First-principles data

compound & symmetry & system & functional & largest local spin magnetic moment μ_spin [μ_B] & experimental value \\
\hline
wolframite-type WNiO4 & - & uniaxial ε_[001] = +1.5%, ε⊥ = 0 & PBEsol+U & 1.794 & unstrained WNiO4 (P2/c): ordered moment 2.25 μB (single crystal, for Ni, single-crystal neutron diffraction) \\
VYMg2O6 & Cmcm & - & PBE+U & 0.000 & - \\